DFT results

pyrochlore bismuth platinate was studied in r2SCANh (remark: without LO-TO splitting), where its ω_max(Γ) equals 682 cm⁻¹. Within PBE0, ZrSnO4 [Cmmm, orthorhombic] (remark: without LO-TO splitting) is found to have an ω_max(Γ) of 777 cm⁻¹. CaHf15O31 [P1, triclinic] was studied in r2SCAN (remark: without LO-TO splitting), where its ω_max(Γ) equals 790 cm⁻¹. Within r2SCAN+U, Sc3VO6 [R-3, rhombohedral] (remark: without LO-TO splitting) is found to have an ω_max(Γ) of 697 cm⁻¹. Sr3Ta2O8 [I41/a, tetragonal] was studied in r2SCAN (remark: without LO-TO splitting), where its ω_max(Γ) equals 810 cm⁻¹. Within r2SCAN+U, monoclinic Gd2MoO6 (remark: without LO-TO splitting) is found to have an ω_max(Γ) of 867 cm⁻¹. Li3Co2GaO6 [C2/m, monoclinic] was studied in r2SCAN+U (remark: without LO-TO splitting), where its ω_max(Γ) equals 608 cm⁻¹. Sr2OTe [P4/nmm, tetragonal] was studied in HSEsol (remark: without LO-TO splitting), where its ω_max(Γ) equals 374 cm⁻¹. Within r2SCAN+U+rVV10, Mn3WO6 [R-3, rhombohedral] (remark: without LO-TO splitting) is found to have an ω_max(Γ) of 809 cm⁻¹. LiCaSb [Pnma, orthorhombic] was studied in r2SCANh (remark: without LO-TO splitting), where its ω_max(Γ) equals 363 cm⁻¹. Within r2SCAN0, rock-salt SrO [Fm-3m] (remark: without LO-TO splitting) is found to have an ω_max(Γ) of 224 cm⁻¹. As measured, it has a highest zone-centre phonon of 227 cm⁻¹ (infrared dielectric response). LaGaTe2 [R-3m] was studied in HSEsol (remark: without LO-TO splitting), where its ω_max(Γ) equals 150 cm⁻¹.